Computed values

tetragonal Al₂HgSe₄ (I4̄, No. 82), on the lattice of HgAl2S4 by DFT-PBEsol -> average nearest-neighbor distance ⟨dNN⟩ 2.387 Å, average Se-site bond length (3 nearest neighbors) 2.435 Å
trigonal Zr₂N₂S (P3̄m1, No. 164), +1% biaxial strain in the (0001) plane by DFT-PBEsol -> cell parameter a 3.629 Å, cell parameter along the c axis 6.321 Å, crystal density 5.586 g/cm3, average nearest-neighbor distance ⟨dNN⟩ 2.273 Å, shortest bond length from N to its first coordination sphere 2.140 Å, maximum first-shell N–neighbour separation r_max 2.150 Å; vs measured: unstrained Zr2N2S (P-3m1): a = 3.605, c = 6.412 Å (diffraction)